Within r2SCAN, from the Fermi surface, monoclinic Th4B2C4O (space group C2/m) is found to have a mean intraband plasma frequency of 2.11 eV. Within isotropic Eliashberg theory in r2SCAN, orthorhombic HoPtGe (holmium platinum germanide) (space group Pnma) is found to have a superconducting transition temperature from isotropic Eliashberg theory of 1.0 K. The (210) surface of cubic MgHg3Se4 (magnesium mercury selenide) (space group P-43m) was studied in r2SCAN+rVV10, where its γ_surf equals 0.37 J m⁻². orthorhombic LiNiSnO4 (lithium nickel tin oxide) (space group Imma) (temperature: 300, grain: 20, mass of: Li, mass: 1.0) was studied in Boltzmann equation in r2SCAN+U, with Li's mass set to 1, where its r2SCAN+U BTE mode-averaged phonon linewidth normalized by frequency at 300 K with mass substitution on one element equals 1.45 %, its off-diagonal fraction of the phonon thermal conductivity at 300 K in an r2SCAN+U BTE calculation with the mass of one atomic species changed equals 2.00 %, its four-phonon scattering fraction for heat-carrying phonons at 300 K (BTE, r2SCAN+U, one element's mass changed) equals 3.7 % and its mean free path above which phonons carry half of the heat at 300 K (Boltzmann transport equation, r²SCAN+U, altered mass for one element) equals 56.8 nm. orthorhombic La3Pd4Ge4 (lanthanum palladium germanide) (space group Immm) was studied in r2SCAN, where its phonon-limited resistivity along the most conductive direction at 300 K equals 62.97 μΩ·cm. tetragonal MgHg3S4 (magnesium mercury sulfide) (space group I-42m) was studied in r2SCAN, where its bulk modulus K equals 59 GPa. orthorhombic calcium hafnate (space group Pnma) was studied in r2SCAN, harmonic, where its lowest Γ-point optical phonon frequency (r2SCAN, negative if imaginary) equals 86 cm⁻¹, its highest Γ-point phonon frequency without LO-TO splitting (r2SCAN) equals 794 cm⁻¹, its lowest r2SCAN phonon frequency at zone-boundary points q = G/2 (negative if imaginary) equals 66 cm⁻¹, its r2SCAN most negative phonon frequency (0 if no imaginary modes) equals 0 cm⁻¹, its max. phonon freq. (r2SCAN) equals 794 cm⁻¹ and its ⟨ω_ph⟩ (r2SCAN) equals 323 cm⁻¹. trigonal BiCo2O6 (bismuth cobalt oxide) (space group P-31m) was studied in r2SCAN+U, where its maximum on-site magnetic moment equals 0.18 Bohr magnetons, its spontaneous magnetization equals 0.13 T, its absolute DOS spin polarization at E_F equals 100 % and its energy change from FM to the most stable non-FM ordering equals 17 meV per magnetic atom. Within r2SCAN, orthorhombic BaNi2Si2 (barium nickel silicide) (space group Cmcm) is found to have a mass per unit volume of 5.23 g/cm^3, a decomposition energy (negative if stable) of -36 meV atom⁻¹, a crystal binding energy relative to isolated atoms of 4.73 eV atom⁻¹ and a DOS at the Fermi level of 0.31 per eV per atom. The (001) surface of tetragonal Sr4BiAsO (space group I4mm) was studied in r2SCAN+rVV10, where its γ_surf equals 0.59 J m⁻². rock-salt calcium oxide (space group Fm-3m) was studied in r2SCAN+rVV10, where its r2SCAN-BTE phonon thermal conductivity at 300 K, maximised over all directions equals 31.82 W/m-K. monoclinic Cu2Al2TeS3 (space group C2) was studied in strained cells' levels (r2SCAN, without spin-orbit coupling), where its electron deformation potential equals 2.4 eV. Within r2SCAN, hexagonal BaGeSi3O9 (space group P-6c2) is found to have a calculated electronic band gap of 4.84 eV. Within r2SCAN+rVV10, the (103) surface of orthorhombic Ni2RhS4 (nickel rhodium sulfide) (space group Imma) is found to have a γ_surf of 1.13 J m⁻². orthorhombic ZnGeAsP (space group I212121) was studied in r2SCAN, where its formation energy per atom equals -0.25 eV atom⁻¹. tetragonal PbPd2O4 (lead palladium oxide) (space group I41/a) was studied in r2SCAN, where its bulk modulus K equals 127 GPa. Mg2Si3O8 (space group C2/m) was studied in the Bethe-Salpeter equation for an X-ray absorption spectrum (on r2SCAN's bands) (remark: at one of O's 3 sites), where its X-ray absorption cross section at the first maximum of the oxygen K edge from the Bethe–Salpeter equation equals 2.08 Mb. Within r2SCAN, monoclinic Na4MgSi2Se6 (space group C2) is found to have a r2SCAN-BTE κ_l ∥ a at 300 K of 1.35 W/m-K, a b-axis lattice thermal conductivity at 300 K from the Boltzmann transport equation with r2SCAN of 1.08 W/m-K, a c-axis κ_lat at 300 K from first-principles Boltzmann transport (r²SCAN) of 0.93 W/m-K, a mean free path above which phonons carry half of the heat at 300 K (Boltzmann transport, r²SCAN) of 13.9 nm, a r2SCAN-BTE orientationally averaged lattice thermal conductivity at 300 K in the isotopically pure limit of 1.12 W/m-K and a four-phonon scattering fraction for heat-carrying modes at 300 K from the Boltzmann transport equation with r2SCAN of 11.0 %. Within r2SCAN, the (30-32) surface of hexagonal intermetallic Mg2Tl (space group P-62m) is found to have a γ_surf of 0.59 J m⁻². orthorhombic SrV2O5 (strontium vanadium oxide) (space group Pmmn) was studied in Boltzmann equation in r2SCAN+U, where its relative contribution of phonon coherences to the lattice thermal conductivity at 300 K (BTE, r2SCAN+U) equals 4.00 % and its average frequency-normalised phonon broadening at 300 K from r2SCAN+U Boltzmann transport calculations equals 1.50 %. Within r2SCAN, monoclinic Y3BiS6 (yttrium bismuth sulfide) (space group P21/m) is found to have a volume of 22.5 Å³ per atom. Within r2SCAN, orthorhombic Ga2AlN3 (gallium aluminum nitride) (space group Cmc21) is found to have a calculated electronic band gap of 3.20 eV. In the lab, Ga2AlN3 (alloy, P63mc) shows a band gap of 4.09 eV (film, photoluminescence peak). cubic zinc telluride (space group F-43m) was studied in at 0 K, r2SCAN, where its max. clamped EO coefficient r_ij equals 4.46 pm/V, its maximum n³r (clamped) equals 98.0 pm/V and its maximum clamped n³r/ε (ε along the applied field) equals 9.33 pm/V. weberite calcium pyroantimonate was studied in an optimally tuned hybrid with spin-orbit coupling, where its calculated electronic band gap equals 4.91 eV. When it is measured, the band gap is 4.02 eV.